Task: estimate the MACE-MPA-0 (machine-learned potential) result for the (110) surface of monoclinic GaNbO4 (space group C2/m, #12) (slab thickness = 3.6 Å).
Answer: surface energy per unit area 0.63 J m⁻²

Q: What does PBE+D3(BJ) give for a sheet of monoclinic ordered W0.5Mo0.5SSe (space group Pm, #6) (thickness 1 layer)?
A: The formation energy is -0.70 eV per atom.

Q: What does optB86b-vdW give for the point defect Na(Hf) in cubic Laves phase HfW2 (1-in-8 replacement) (remark: doubtful: it includes the strain energy of another functional's geometry)?
A: The ΔE_sub is 4.56 eV.

Task: estimate the DFT-PBEsol result for fluorite-type PtAl2 (space group Fm-3m).
Answer: lattice constant a 5.896 Å, density 8.071 g/cm3, mean nearest-neighbor separation 2.553 Å and shortest interatomic distance 2.553 Å
In the lab, it shows a = 5.922 Å (cubic) and a density of 7.963 g/cm³ (X-ray).

Task: estimate the MACE-MPA-0 (machine-learned potential) result for the neutral point defect Vac(Al) in B2 NiAl (space group Pm-3m, #221) (supercell of 32 atoms, under nickel-rich conditions).
Answer: E_form 1.08 eV

Q: What does DFT-r2SCAN give for the (010) surface of InGaAlP3 (space group Imm2) (8.0 Å film)?
A: The electron affinity χ is 4.08 eV.

Q: What does DFT-r2SCAN give for the point defect Ta(Zr) in hexagonal ZrSiC2 (space group P63mc, #186) (1-in-8 replacement) (remark: doubtful)?
A: The net spin magnetization integrated over the cell is 0.149 μ_B and the maximum site-projected spin moment is 0.012 μ_B.

Task: estimate the DFT-PBEsol result for the (110) surface of tetragonal TiS2 (space group I-42d, #122) (slab thickness = 5.7 Å).
Answer: surface energy per unit area -0.08 J m⁻²

Task: estimate the DFT-PBEsol result for the (001) surface of BaAg2TiSe4 (space group I222) (12.6 Å film).
Answer: mean nearest-neighbor separation 2.550 Å, distance between the top and bottom atomic planes of the slab 11.26 Å and shortest interatomic distance 2.395 Å

Q: What does DFT-PBEsol give for hexagonal ordered Na0.75Li0.25S (space group P-6m2, #187)?
A: The lattice constant a is 4.316 Å, the c is 10.15 Å, the density is 2.070 g/cm3, the mean nearest-neighbor separation is 2.477 Å and the shortest interatomic distance is 2.141 Å.

Task: estimate the SCAN result for the point defect Ga(Si) (site 2 of 2) in tetragonal ScSi2TaO8 (space group I-4m2, #119) (1-in-6 replacement).
Answer: net spin magnetization integrated over the cell 0.998 μ_B and maximum site-projected spin moment 0.132 μ_B

Task: estimate the rev-vdW-DF2 result for a sheet of monoclinic SnPtS2Se2 (space group P2/m, #10) (3L).
Answer: IP 5.89 eV

Task: estimate the DFT-PBEsol result for the (100) surface of orthorhombic ordered W0.5Mo0.5N (space group Imm2, #44) (slab thickness = 4.3 Å).
Answer: surface energy per unit area 2.33 J m⁻²

Task: estimate the DFT-PBEsol result for Au9Cd3SnPb2 (space group R3).
Answer: formation energy -0.07 eV per atom

Q: What does DFT-PBEsol give for the (100) surface of tetragonal CaMnZn2 (space group P4/nmm, #129) (slab thickness = 4.0 Å)?
A: The surface energy per unit area is 0.85 J m⁻².

Task: estimate the DFT-PBE result for the neutral point defect Vac(N) in rhombohedral HfTaCN (space group R3m, #160) (28-atom supercell).
Answer: density of states within about 0.4 eV of the Fermi energy 0.315 states/eV per atom

Q: What does DFT (LDA) give for KRbAgAlF6 (space group F-43m)?
A: The calculated E_gap is 2.84 eV.

Task: estimate the DFT-r2SCAN result for the neutral point defect Vac(Sb) in a sheet of SnBiSbS4 (28-atom supercell) (remark: doubtful).
Answer: E_vac − E_F 5.77 eV

Q: What does DFT (LDA) give for the neutral point defect H(i) in rock-salt NaI (supercell of 32 atoms, under sodium-rich conditions) (remark: doubtful: it includes the strain energy of another functional's geometry)?
A: The E_form is 1.90 eV.

Q: What does rev-vdW-DF2 give for hexagonal SiC (space group P-6m2, #187)?
A: The atomic volume is 13.8 Å³/atom.
Experiment gives SiC (R3m) a volume of 10.33 Å³/atom (diffraction).

Q: What does DFT-PBEsol give for the (10-11) surface of alpha-Zr (space group P63/mmc) (12.1 Å film)?
A: The E_vac − E_F is 3.94 eV.
Experimentally, Zr (P63/mmc) has a work function of 4.12 eV (thermionic emission).

Q: What does MACE-MPA-0 (machine-learned potential) give for tetragonal SrPbBa2Ti4O12 (space group I4/mmm, #139)?
A: The formation energy is -3.05 eV per atom.

Task: estimate the GFN1-xTB (tight binding) result for zinc-blende Si0.5Ge0.5.
Answer: atomic volume 23.1 Å³/atom

Task: estimate the PET-OMat-S (machine-learned potential) result for the (111) surface of α′-Ag3In (space group Pm-3m, #221) (slab thickness = 9.6 Å).
Answer: surface energy per unit area 0.58 J m⁻²

Task: estimate the PET-MAD-S 1.6 (machine-learned potential) result for tetragonal TiWCu2 (space group P4mm, #99).
Answer: atomic volume 13.9 Å³/atom

Q: What does DFT-PBE give for the (100) surface of tetragonal HfNi2Si2 (space group I4/mmm, #139) (slab thickness = 7.5 Å)?
A: The surface energy per unit area is 2.23 J m⁻².

Task: estimate the PBE+D3(BJ) result for a sheet of monoclinic In5GaTe3Se3 (space group Cm, #8) (2L).
Answer: cleavage energy 0.31 J m⁻²

Q: What does PET-OMat-S (machine-learned potential) give for the (010) surface of orthorhombic PtSi (slab thickness = 9.1 Å)?
A: The surface energy per unit area is 1.39 J m⁻².

Q: What does DFT-PBE give for the (100) surface of t-ZrO2 (slab thickness = 5.4 Å)?
A: The IP is 4.91 eV.

Q: What does DFT-PBE give for the (11-20) surface of TaNbC2 (space group P-6m2) (4.5 Å film) (remark: doubtful: it includes the strain energy of another functional's geometry)?
A: The surface energy per unit area is 2.57 J m⁻².

Task: estimate the DFT-PBE result for orthorhombic ordered Sn0.25Ge0.25Si0.5O2 (space group Imm2, #44).
Answer: formation energy -2.03 eV per atom

Q: What does PW91 give for the (110) surface of osbornite (TiN) (slab thickness = 5.9 Å)?
A: The density of states within about 0.2 eV of the Fermi energy is 0.490 states/eV per atom.